Calculated properties

LiH3Se2O6 (P1), neutral H vacancy (site 2 of 3), 72-atom cell / DFT (r2SCAN) / net spin moment of the cell 1 μB / largest spin moment on one atom 0.298 μB
AgZnGaSe3 (Cm), neutral Zn-on-Ga antisite, 36-atom cell / DFT (LDA) / calculated gap between filled and empty levels 0.000 eV
Mg3La3Pd2In(10-10) surface (P-62m), 19.6 Å film / SevenNet-l3i5 (machine-learned potential) / surface energy 0.6 J/m2
ordered NbMo0.5W0.5Se4 (Pmm2) / DFT (LDA) (remark: doubtful: it includes the strain energy of another functional's geometry) / formation energy -0.8 eV/atom
YAlSi (P31m), neutral O interstitial, 27-atom cell, from the pure elements / DFT (r2SCAN) / formation energy -3.6 eV
CuBC4N4 (P-43m) / DFT-PBEsol / lattice constant a 5.370 Å; vs lab value: a = 5.431 Å (X-ray diffraction)
Y4FeZn3 (P4/mmm), neutral Zn-on-Fe antisite, 32-atom cell, from the pure elements / r²SCAN+rVV10 (remark: doubtful: the run may have ended in a false, metastable or unconverged electronic or spin state) / formation energy -1.7 eV
BaRh2Zn (R-3m) / DFT (r2SCAN) / density of states within about 0.4 eV of the Fermi level 0.676 states/eV per atom
LuPdSn (P31m), neutral palladium monovacancy (V_Pd) (next to 3 Lu and 6 Sn), 27-atom cell / DFT (r2SCAN) / density of states within about 0.4 eV of the Fermi level 0.390 states/eV per atom
KGeF2Cl (P21/m), (010) surface, 8.8 Å film / HISS / calculated smallest direct gap 5.234 eV
In2Al2AsSb3 (Cm), Te substituting for As (next to 3 Al and 1 In), 1 in 6 / DFT (LDA) (remark: doubtful) / net spin moment of the cell 0.086 μB / largest spin moment on one atom 0.003 μB
GaAl2P3 (P31m) / DFT-PBEsol / formation energy -0.5 eV/atom
Y2AgCu4Ga3 (C222), substitutional tin impurity at the gallium site (Sn_Ga) (4-fold site), 1 in 9 / DFT (r2SCAN) / substitution energy -0.1 eV
Pd4GeSe8 (R-3m), neutral palladium monovacancy (V_Pd) (site 2 of 2), 26-atom cell, from the pure elements / DFT (r2SCAN) / formation energy 2.8 eV
TaMoB (Cmcm) / rev-vdW-DF2 / density of states within about 0.2 eV of the Fermi level 0.361 states/eV per atom
Cs3K2AuAs2 (R-3m), neutral gold-on-arsenic antisite defect (Au_As), 32-atom cell / HSEsol+SOC (remark: doubtful) / calculated widest gap near the Fermi level 0.608 eV
Fe2Pd3Ni(100) surface (C2/m), 7.9 Å film / hybrid DFT (HSE06) / density of states within about 0.2 eV of the Fermi level 0.247 states/eV per atom / spin polarisation near the Fermi level -21.02 % / largest spin moment on one atom 3.527 μB
SrRh2Sn2 (I4/mmm) / PBEsol+DMFT / largest lasting moment of a d shell in the paramagnet 0.041 μB / largest instantaneous moment of a d shell 1.139 μB / mass enhancement of the quasiparticles 1.068
orthorhombic SrCuO2, substitutional tungsten impurity at the copper site (W_Cu), 12.5% W / DFT (r2SCAN) / lattice constant a 3.623 Å / lattice constant b 16.11 Å / lattice constant c 4.052 Å / mean distance from the doped site to its 4 nearest neighbours 1.875 Å / change in volume per atom 3.723 %
BiIn2SbTe6 (Pm), sheet, 2 layers / r²SCAN+D3(BJ) (remark: doubtful) / electron affinity 4.6 eV
TaWCN (P-6m2), neutral N vacancy, 32-atom cell / DFT (r2SCAN) / density of states within about 0.4 eV of the Fermi level 0.309 states/eV per atom
K3Ag2F7 (Ccce), Cu substituting for Ag, 1 in 4 / DFT-PBEsol / lattice constant a 5.984 Å / lattice constant b 21.57 Å / lattice constant c 5.982 Å / mean distance from the doped site to its 6 nearest neighbours 1.957 Å / change in volume per atom -4.164 %
Co3Cu2Al8 (Cmmm) / PET-OMat-S (machine-learned potential) / lowest optical phonon at the zone centre (negative if imaginary) 85.08 cm⁻¹
SrPdIn(001) surface (Pnma), 4.2 Å film / vdW-DF-cx / work function 1.8 eV
HfTiN2 (I41/amd), (001) surface, 4.4 Å film / DFT (r2SCAN) / surface energy 1.6 J/m2
La6PSb5 (C2/m) / hybrid DFT (HSE06) / density of states within about 0.4 eV of the Fermi level 0.097 states/eV per atom
BeCu2I4(101) surface (I-42m), 15.8 Å film / hybrid DFT (HSE06) / calculated band gap 3.9 eV
SnPbGe6Se6Te2 (Pm) / DFT (r2SCAN) / hole mass (harmonic mean over directions) 0.380 m_e / energy of mixing from SnGe3Se3Te and PbGe3Se3Te in the R3m structure -0.890 meV/atom
Fr2LuAgBr6 (I4/mmm), substitutional iodine impurity at the bromine site (I_Br), 1 in 18 / DFT-PBEsol / substitution energy 0.5 eV
Cu5In (Cmmm) / hybrid DFT (HSE06) / calculated band gap 0.0 eV
hexagonal InGaO3, substitutional boron impurity at the gallium site (B_Ga), 1 in 6 / DFT-PBEsol / calculated gap between filled and empty levels 0.982 eV
Cs2SCl4Br2 (I4/mmm) / DFT-PBEsol / elastic Debye temperature 144.0 K